DFT results

With r²SCAN, we obtain for the (110) surface of CoCu2Ga7 (space group P4/mnc) (no spin) a surface energy per unit area of 0.9 J/m^2.
Calculations on Co₁₅Ni₂Pb (space group #129) with r²SCAN yield an E_f of 0.0 eV/atom.
With r²SCAN, we obtain for Ni2MnGa (space group Fm-3m) a magnetic moment of 1.2 μB per atom. Experiment gives it a saturation moment per atom of 1.05 μB.
With r²SCAN, we obtain for RbK₂GaO(O₂)₂ (space group #36) a density ρ of 3.38 g/cm3, an energy relative to competing phases of 124 meV per atom and a cohesive energy of the solid of 3.53 eV/atom.
With r2SCAN+U+rVV10, we obtain for Co₁₆MoO₄(TeO₆)₄(TeO₃)₃ (space group #1) a largest local moment of 2.63 Bohr magnetons, a magnetisation μ_0M of 0.00 T and an E(lowest non-FM order) − E(FM) of -11 meV per magnetic atom.
With r²SCAN, we obtain for CoGaAl (space group #62) an E_f of -0.3 eV/atom.
Calculations on Al2Se3 (space group Cmc21) with r²SCAN yield a density ρ of 3.77 g/cm3 and a cohesive energy of the solid of 3.95 eV/atom. When Al2Se3 (defect wurtzite, P63mc) is measured, the density is 3.91 g/cm³. When Al2Se3 (phase not stated) is measured, the cohesive energy is 3.93 eV per atom (heats of formation).
With r2SCAN+rVV10, we obtain for Ba₆Al₂TeO₁₂ (space group #69) a bulk modulus B_0 of 90 GPa.
Calculations on V2O5 (space group I4/m) with r2SCAN+D4 yield a volume per atom of 17 Å³ per atom. In the lab, V2O5 (Pmmn) shows a volume of 12.65 Å³/atom (diffraction).
Calculations on Sr₈Cu₄(NO₄)(AsO₄)₇ (space group #6) with r2SCAN+U yield a modulus of elasticity in shear of 22 GPa and an elastic modulus (E) of 59 GPa.
Calculations on Fe7Co9 (space group Pm-3m) with r²SCAN yield a magnetic moment of 2.3 μB per atom.
Calculations on Sc₃Hf₅N₈ (space group #166) with r²SCAN yield an E_f of -2.1 eV/atom.